Simulation summary

Compound  Symmetry  System  Functional  Remark  Result  observed
orthorhombic Hg2Cd2SeTe3  Pmmm, No. 47  -  LDA  -  volume 26 Å³/atom  -
B1 titanium(IV) carbide  -  -  PW91  -  volume 10 Å³/atom  volume = 10.13 Å³/atom (diffraction)
rhombohedral germanium carbide  R-3m, No. 166  -  PBE0@PBE  doubtful: differences from other cells or methods may come from unequal k-meshes, smearings or other settings  calculated smallest direct gap 3.084 eV  -
orthorhombic PtCdIn8  C222, No. 21  keeping the NiCdIn8 lattice  PBEsol  -  density of states within about 0.2 eV of the Fermi level 0.426 states/eV per atom  -
orthorhombic Sn2GeSiO8  Pmmm, No. 47  -0.8% axial strain in the [100] direction  PBE  -  electron effective mass 0.20 m_e  -
orthorhombic VPt2Si3  Pmc21, No. 26  biaxial ε∥ = -1.2%, (001) plane  r2SCAN  -  volume 14 Å³/atom  -
orthorhombic MnCoNi2  Pmmm, No. 47  -2% axial strain in the [100] direction  PBEsol  -  density of states within about 0.4 eV of the Fermi level 1.290 states/eV per atom; largest spin moment on one atom 2.772 μB; energy relative to the unstrained cell 4.199 meV/atom; uniaxial stress, positive in tension -6.270 GPa  -
rhombohedral CsBe2BO3F2  R32, No. 155  -  PBE  -  calculated smallest direct gap 5.954 eV  optical gap = 8.23 eV (UV absorption edge)